Computed values

DFT (PBEsol) predicts that NiGeC (F-43m) (cell parameters taken from NiSiC) (remark: without LO-TO splitting) has a highest-frequency Γ mode without LO–TO splitting of 334 cm⁻¹. DFT (PBE) predicts that YIn2N3 (yttrium indium nitride) (Immm) (remark: without LO-TO splitting) has a highest-frequency Γ mode without LO–TO splitting of 498 cm⁻¹. PET-OMat-S (machine-learned potential) gives Sr3VMnO8 (strontium vanadium manganese oxide) (R3m) (remark: without LO-TO splitting) a highest-frequency Γ mode without LO–TO splitting of 864 cm⁻¹. PET-OMAD-S (machine-learned potential) predicts that rutile GeO2 (P42/mnm) (-3.6% uniaxial strain along [001], other dimensions held) (remark: without LO-TO splitting) has a highest-frequency Γ mode without LO–TO splitting of 851 cm⁻¹. Experimentally, unstrained GeO2 (rutile-type, P42/mnm) has a highest zone-centre phonon of 873 cm⁻¹ (300 K, micro-Raman spectroscopy). CHGNet 0.3.0+D3(BJ) (machine-learned potential) gives HfSnO4 (Cmmm) (+1.6% biaxial strain in the (001) plane) (remark: without LO-TO splitting) a highest-frequency Γ mode without LO–TO splitting of 662 cm⁻¹. MACE-MPA-0 (machine-learned potential) predicts that SnTiSe4 (tin titanium selenide) (I-4) (remark: without LO-TO splitting) has a highest-frequency Γ mode without LO–TO splitting of 258 cm⁻¹. DFT (PBEsol) gives YSc2InN4 (I4/mmm) (remark: without LO-TO splitting) a highest-frequency Γ mode without LO–TO splitting of 538 cm⁻¹. DFT (PBEsol) gives YSc4N5 (yttrium scandium nitride) (I4/m) ((110) biaxial strain, ε = -2%) (remark: without LO-TO splitting) a highest-frequency Γ mode without LO–TO splitting of 583 cm⁻¹. PET-OMat-S (machine-learned potential) predicts that the Mn-In-Sn compound Mn6InSn (P-6m2) (remark: not the ground state; without LO-TO splitting) has a highest-frequency Γ mode without LO–TO splitting of 258 cm⁻¹. DFT (PBEsol) predicts that hafnium silicate (HfSiO4) (F-43m) (ε_[111] = -2.4%, uniaxial) (remark: without LO-TO splitting) has a highest-frequency Γ mode without LO–TO splitting of 1082 cm⁻¹. Measurements on unstrained HfSiO4 (I41/amd) find a highest zone-centre phonon of 1022 cm⁻¹ (powder, Raman spectroscopy). PBE+D3 gives lithium metaphosphate (LiPO3) (R3m) (remark: without LO-TO splitting) a highest-frequency Γ mode without LO–TO splitting of 1217 cm⁻¹. MACE-MPA-0 (machine-learned potential) predicts that Cd2AsBr (R-3m) (remark: without LO-TO splitting) has a highest-frequency Γ mode without LO–TO splitting of 127 cm⁻¹. DFT (PBE) gives ScYN2 (scandium yttrium nitride) (P3m1) (remark: without LO-TO splitting) a highest-frequency Γ mode without LO–TO splitting of 527 cm⁻¹. DFT (PBE) gives NiAs2 (Fm-3m) (+1.5% uniaxial strain along [110]) (remark: without LO-TO splitting) a highest-frequency Γ mode without LO–TO splitting of 174 cm⁻¹. AM05 gives WC-type VN (P-6m2) (remark: without LO-TO splitting) a highest-frequency Γ mode without LO–TO splitting of 616 cm⁻¹. GFN1-xTB (tight binding) predicts that rutile (titanium dioxide) ((001) biaxial strain, ε = -1.5%) (remark: without LO-TO splitting) has a highest-frequency Γ mode without LO–TO splitting of 701 cm⁻¹. As measured, unstrained TiO2 (rutile, P42/mnm) has a highest zone-centre phonon of 826 cm⁻¹ (Raman-active B2g mode). GFN1-xTB (tight binding) gives GeSi3 (Pmc21) (remark: without LO-TO splitting) a highest-frequency Γ mode without LO–TO splitting of 436 cm⁻¹. Experimentally, Si0.75Ge0.25 (diamond-type random alloy, Fd-3m) has a highest zone-centre phonon of 502 cm⁻¹ (film, 300 K, Raman scattering). GFN1-xTB (tight binding) gives B2PN (P-4m2) (-0.8% biaxial strain in the (001) plane) (remark: without LO-TO splitting) a highest-frequency Γ mode without LO–TO splitting of 912 cm⁻¹. PET-OMat-S (machine-learned potential) predicts that CaPbTi2S6 (P4/mmm) (remark: without LO-TO splitting) has a highest-frequency Γ mode without LO–TO splitting of 394 cm⁻¹. DFT (PBEsol) predicts that a sheet of TiSe2 (remark: without LO-TO splitting) has a highest-frequency Γ mode without LO–TO splitting of 309 cm⁻¹. GFN1-xTB (tight binding) predicts that hexagonal-diamond germanium (remark: without LO-TO splitting) has a highest-frequency Γ mode without LO–TO splitting of 230 cm⁻¹. Experiment gives it a highest zone-centre phonon of 299 cm⁻¹ (4-layer polytype, powder, Raman). PET-OMat-S (machine-learned potential) predicts that Cd2Mg2S3Te (P3m1) (remark: without LO-TO splitting) has a highest-frequency Γ mode without LO–TO splitting of 337 cm⁻¹. DFT-LDA predicts that the Pd-Zn compound Pd2Zn3 (P4/mmm) (remark: without LO-TO splitting) has a highest-frequency Γ mode without LO–TO splitting of 222 cm⁻¹. r2SCAN meta-GGA gives rock-salt ZrN (Fm-3m) (remark: without LO-TO splitting) a highest-frequency Γ mode without LO–TO splitting of 487 cm⁻¹.